Co₂GdSi₂ in I4/mmm by DFT (PBE) → max. atomic moment 6.99 Bohr magnetons, μ0M 0.00 T, abs(P(EF)) 0.0 %, magnetic energy difference ΔE = E_other − EFM (lowest-energy other order) -17 meV per magnetic atom
As₂LiNa₅ in Pmma by DFT (PBE) → formation energy per atom -0.46 eV per atom
L10 FeNi in P4/mmm, pair: Fe Ni by PET-OMATPES scaled to r2SCAN, in a cluster expansion on structures that the potential relaxed and DFT didn't → critical temperature for disordering from a machine-learned interatomic potential's cluster expansion, scaled to density functional theory 1070 K, temperature at which the structure becomes fully disordered in a machine-learning potential's cluster expansion, rescaled to DFT 1120 K, antisite concentration at 1000 K from a DFT-scaled cluster expansion of a machine-learned potential 12.2 %, ordering energy from an MLIP-based cluster expansion, scaled to DFT 65 meV atom⁻¹
CsTl4BrF4 in P2/m by DFT (PBEsol) → volume per atom 24.7 A^3/atom
rock-salt LuTe in Fm-3m, no spin by r2SCAN meta-GGA → volume per atom 27.3 A^3/atom; vs observed: LuTe (Fm-3m): volume = 26.48 Å³/atom (diffraction)
ClLi₄N in R3̄m by QSGW with the vertex → quasiparticle band gap from QSGW including vertex corrections 4.23 eV, minimum direct band gap from QSGW with vertex corrections 4.31 eV
Li2CaSiO4 in I-42m by an optimally tuned hybrid → computed VBM–CBM gap 8.92 eV
CaPdIn in P-62m by r2SCAN meta-GGA → shear modulus G 24 GPa, Young's modulus E 65 GPa
Ti2O3(SO4) in C2/m by HSE06 hybrid DFT → computed VBM–CBM gap 4.84 eV
As₂NaSr₄Te in I4/mcm by DFT (PBE) → volume per atom 33.5 A^3/atom
FLa₂O₄Y in R3̄m by HSE06 hybrid DFT → computed VBM–CBM gap 5.22 eV
BaLu₂O₄ in Fd3̄m by r2SCAN+rVV10 → bulk elastic modulus 123 GPa